{"formula": "rhombohedral Al6 Er2 Ni1 Si4", "sg": "R-3m", "xc": "PBE", "formation energy [eV per atom]": -0.41}
{"formula": "monoclinic B3 In1 N2 P2", "sg": "Cm", "xc": "PBE+D3(BJ)", "density of states within about 0.2 eV of the Fermi level [states/eV per atom]": 0.153}
{"formula": "tetragonal hafnium oxide", "sg": "P4_2/nmc", "case": "P = 10 GPa", "experiment": "HfO2 (monoclinic, P21/c) at ambient pressure: smallest direct gap = 5.61 eV (powder, 300 K, diffuse reflectance)", "xc": "HSE06@PBE", "calculated smallest direct gap [eV]": 6.572}
{"formula": "tetragonal magnesium fluoride", "case": "-3.6% biaxial strain parallel to (001), zero out-of-plane strain", "experiment": "unstrained MgF2 (P42/mnm): highest zone-centre phonon = 515 cm⁻¹ (polarized Raman scattering at room temperature)", "xc": "PBE+D3", "remark": "without LO-TO splitting", "highest zone-center phonon [cm⁻¹]": 558}
{"formula": "MgNiSc4O8", "sg": "F-43m", "xc": "PBEsol", "formation energy [eV per atom]": -3.01}
{"formula": "rhombohedral N3 Nb1 Ta2", "sg": "R32", "xc": "SevenNet-l3i5 (machine-learned potential)", "shear modulus (Hill average) [GPa]": 193.1, "Young's modulus (Hill average) [GPa]": 485.9, "elastic constant C11 [GPa]": 562.9, "elastic constant C12 [GPa]": 242.9, "elastic constant C13 [GPa]": 151.1, "elastic constant C33 [GPa]": 810.2}
{"formula": "rhombohedral Nb1 W4", "sg": "R-3m", "xc": "LDA", "density of states within about 0.2 eV of the Fermi level [states/eV per atom]": 0.398}
{"formula": "orthorhombic C1 N7 Ti8", "sg": "Cmmm", "case": "biaxially strained by +1% in the (001) plane", "xc": "rSCAN", "density of states within about 0.4 eV of the Fermi level [states/eV per atom]": 0.394}
{"formula": "InGaPSb", "sg": "R3m", "case": "-1.5% biaxial strain in the (0001) plane, other dimensions held", "xc": "PET-OMAD-S (machine-learned potential)", "energy relative to the unstrained cell [meV/atom]": 4.755, "mean in-plane stress, positive in tension [GPa]": -1.959}
{"formula": "Ca3Zn6As3BiP2", "sg": "P31m", "case": "-0.8% uniaxial strain along [11-20]", "xc": "PBEsol", "calculated band gap [eV]": 0.40}
{"formula": "rhombohedral Na1 Sb1 Te2", "sg": "R-3m", "xc": "PBE", "shear modulus (Hill average) [GPa]": 16.61, "Young's modulus (Hill average) [GPa]": 41.59, "Poisson's ratio (Hill average)": 0.252, "longitudinal speed of sound in a polycrystal [km/s]": 3.151, "transverse speed of sound in a polycrystal [km/s]": 1.814}
{"formula": "LiNbO3-type magnesium metasilicate", "experiment": "MgSiO3 (enstatite, Pbca): band gap = 8.8 eV (300 K, normal-incidence specular reflectance)", "xc": "GW (G₀W₀@PBEsol)", "calculated smallest direct gap [eV]": 7.810}
{"formula": "Ta5Nb5Ge6", "sg": "Cm", "case": "+3.6% shear strain between [010] and [100]", "xc": "PBE", "calculated band gap [eV]": 0.00}
{"formula": "monoclinic Ge1 Ni3 Ru1 Si3", "sg": "Pm", "xc": "PBEsol", "mean distance from the Ru site to its 10 nearest neighbours [Å]": 2.571}
{"formula": "orthorhombic Co1 Cu1", "sg": "Pmmn", "xc": "PBEsol", "lowest optical phonon at the zone centre (negative if imaginary) [cm⁻¹]": 136.1}
{"formula": "rhombohedral Nb2 Ru3 Ta3", "sg": "R-3m", "case": "P = 12 GPa", "xc": "PBE", "density of states within about 0.2 eV of the Fermi level [states/eV per atom]": 0.979}
{"formula": "trigonal Se1 Te1 Zn2", "sg": "P3m1", "xc": "LAK", "volume [Å³ per atom]": 26.9}
{"formula": "orthorhombic Ba1 O6 Sr1 Zr2", "sg": "Amm2", "case": "biaxially strained by +2.4% in the (001) plane", "xc": "PBEsol", "longest distance from Zr to its first shell of neighbours [Å]": 2.154, "strain normal to the (001) plane [%]": -1.816}
{"formula": "orthorhombic C1 N2 Ru3", "sg": "Amm2", "xc": "AM05", "remark": "doubtful: it includes the strain energy of another functional's geometry", "formation energy [eV per atom]": 0.67}
{"formula": "orthorhombic Ge2 Pd1 Ru1", "sg": "Pmn2_1", "case": "biaxially strained by -1.5% in the (100) plane", "xc": "r2SCAN", "longest distance from Pd to its first shell of neighbours [Å]": 2.569, "strain normal to the (100) plane [%]": 1.771}
{"formula": "MnWC2", "sg": "Amm2", "xc": "PBEsol", "volume [Å³ per atom]": 9.0}
{"formula": "tetragonal Bi1 Ca2 O6 Ta1", "sg": "I4/m", "xc": "PBEsol", "calculated smallest direct gap [eV]": 2.397}
{"formula": "monoclinic In1 Se4 V1", "sg": "P2/m", "xc": "PBE+D3(BJ)", "density of states within about 0.2 eV of the Fermi level [states/eV per atom]": 0.547, "spin polarisation near the Fermi level [%]": 27.58, "largest spin moment on one atom [μB]": 0.586}
{"formula": "Mo1 Nb1 Se2 Te2", "case": "isolated sheet", "xc": "WC", "density of states within about 0.2 eV of the Fermi level [states/eV per atom]": 0.470}
{"formula": "monoclinic Ag1 Fe3 Ni2 Pt6", "sg": "C2/m", "case": "biaxially strained by -1.2% in the (010) plane", "xc": "PBE", "volume [Å³ per atom]": 14.1}
{"formula": "CuRu3", "sg": "R-3m", "xc": "revPBE", "remark": "doubtful: it includes the strain energy of another functional's geometry", "formation energy [eV per atom]": 0.19}
{"formula": "cubic perovskite lanthanum aluminate", "xc": "PBEsol", "electron effective mass [electron masses]": 0.52}
{"formula": "α-magnesium hydride", "experiment": "volume = 10.27 Å³/atom (diffraction)", "xc": "LAK", "volume [Å³ per atom]": 10.1}
{"formula": "trigonal Si1 Sn3 Te8", "sg": "P-3m1", "xc": "HSE06", "calculated band gap [eV]": 0.00}
{"formula": "SnSi3Ge4", "sg": "P3m1", "case": "+0.5% biaxial strain in the (11-20) plane", "xc": "PET-OMat-S (machine-learned potential)", "energy relative to the unstrained cell [meV/atom]": 0.503, "mean in-plane stress, positive in tension [GPa]": 0.683}
{"formula": "tetragonal Ca1 In1 P2 Rb1", "sg": "P-4m2", "case": "biaxially strained by +2.4% in the (001) plane", "xc": "HSE06@PBE", "calculated band gap [eV]": 1.40}
{"formula": "cubic Ag1 Co1 Cu1 Sn1", "sg": "F-43m", "case": "P = 10 GPa", "xc": "PBEsol", "density of states within about 0.2 eV of the Fermi level [states/eV per atom]": 0.662, "mean Fermi velocity [10⁵ m/s]": 4.860}